Calculated properties

r2SCAN+rVV10 gives CuGaTe₃Zn (Cm, No. 8) a ΔEf of -0.38 eV per atom.
r²SCAN gives Au₂Ba (P6/mmm, No. 191) an ω_max(Γ) without LO-TO splitting of 104 cm-1, a lowest optical phonon frequency of 42 cm-1 and an in-phase vibration frequency of Ba and its periodic replicas of 70.1 cm-1.
r²SCAN predicts that BaLi₂MgO₈P₂ (P3̄, No. 147) has a Debye-averaged speed of sound of 4.37 km/s, a maximum speed of sound in any direction of 7.17 km/s, a minimum acoustic velocity v_min over all propagation directions of 3.71 km/s, a characteristic acoustic impedance of the polycrystalline material of 26.4 MRayl and a Cahill's glass limit of the phonon thermal conductivity at 300 K of 1.32 W/(m K).
r²SCAN predicts that Al₂Ga₂La (I4/mmm, No. 139) has a lowest principal value of ρe-ph at 300 K from r2SCAN with any correction for spin-orbit interaction of 15.72 μΩ cm.
r²SCAN predicts that Er4Ni3Si (Pmm2) has an incompressibility of 87 GPa.
HSEsol gives Mg₃SSe₂ (P3̄m1, No. 164) a magnetic moment of 0.00 μB per atom.
rev-vdW-DF2 gives Cu₂Te₃ (C2/m, No. 12) a cell volume per atom of 23.2 Å^3/atom.
Boltzmann equation in r2SCAN predicts that BiBO3 (P21/c) has a ratio of coherence conductivity κc to total lattice thermal conductivity κL at 300 K (BTE with the r2SCAN functional) of 17.93 %, a max-to-min anisotropy ratio of the phonon thermal conductivity at 300 K from r²SCAN BTE calculations of 1.48, a κ_lat along the lowest-conductivity axis (T = 300 K, BTE, r²SCAN) of 1.65 W/(m K), a mean phonon Γ/ω at 300 K (r2SCAN BTE) of 3.39 % and an average lattice thermal conductivity at 300 K from the Boltzmann transport equation with r2SCAN of 2.06 W/(m K).
linear response in r2SCAN gives Cd₃LaRh (Pnma, No. 62) (spin-orbit: if heavy) a λe-ph of 0.64.
r²SCAN predicts that V5C2 (C2/c) has a cell volume per atom of 10.6 Å^3/atom.
G0W0@r2SCAN gives N₄ScZr₃ (Pm3̄m, No. 221) a G0W0 electron lifetime at 2 eV of 6.7 fs, a G0W0 electron inelastic mean free path at 2 eV of 5.3 nm, a G0W0 electron inelastic mean free path at 5 eV of 1.38 nm, an inelastic lifetime τ of 2 eV holes in the G0W0 approximation of 6.5 fs and a hole IMFP at 2 eV (G0W0) of 5.6 nm.
DD-RSH-CAM with spin-orbit coupling gives Cs₂S₂Te (Cmc2₁, No. 36) a calculated electronic band gap of 2.78 eV.
HSE gives Bi₁₂O₂₀Os (I23, No. 197) a calculated electronic band gap of 1.42 eV.
strained cells' stresses (r2SCAN+rVV10) gives S₂SeTl (P1, No. 1) a longitudinal modulus used as AMSET input of 23 GPa.
r²SCAN gives Y5BSe4 (I4/m) a magnetic moment of 0.00 μB per atom.
r²SCAN predicts that BiLa₃Se₆ (Cmc2₁, No. 36) has an ε_elec from r2SCAN of 7.71.
r2SCAN, with independent particles gives PdS (P4₂/mmc, No. 131) an extinction coefficient κ of the film at a wavelength of 365 nm of 2.38 and a real part of the film's complex refractive index at 365 nm of 2.36.
r2SCAN+rVV10 gives Ga₂PSb (I4̄2d, No. 122) a modulus of elasticity in shear of 45 GPa and an elastic modulus (E) of 112 GPa.
Measurements on GaAsO4 (P3121) find a volume of 13.63 Å³/atom (293 K, diffraction). HSE predicts that GaAsO4 (C2221) has a cell volume per atom of 15.8 Å^3/atom.
r²SCAN gives LuMoSi (Pnma, No. 62) a ratio of the two largest principal plasma energies (smaller/larger) of 0.81, a flat-surface absorptance averaged over the solar spectrum of 47 %, a T_vis (daylight, 10 nm thick film) of 20 %, a plasmonic figure of merit −ε′/ε″ at 633 nm of 0.00, a spectral reflectance at 633 nm of 53 % and a variation of reflectance R with polarisation at 633 nm of 3 points.
r²SCAN predicts that a (100)-oriented surface of Mn₃Pt₇ (C2/m, No. 12) has an electron work function of 4.51 eV.
r²SCAN predicts that the (101) surface of Ca2Pd2Cd (C2/c) has a surface energy of 0.80 J m⁻².
r²SCAN predicts that C₆Ta₅Zr (C2/m, No. 12) has a superconducting gap variation over the Fermi surface (r2SCAN) of 22 %, a r2SCAN superconducting coherence length in the clean limit of 73 nm, a r2SCAN London penetration depth λL in the clean limit of 39 nm, a r2SCAN product λ⟨ω²⟩ of EPC constant and mean square phonon frequency of 1233 meV² and a logarithmic average phonon frequency ω_log in r2SCAN of 22.0 meV.
r²SCAN predicts that KO₆SrWY (F4̄3m, No. 216) has a cell volume per atom of 14.2 Å^3/atom.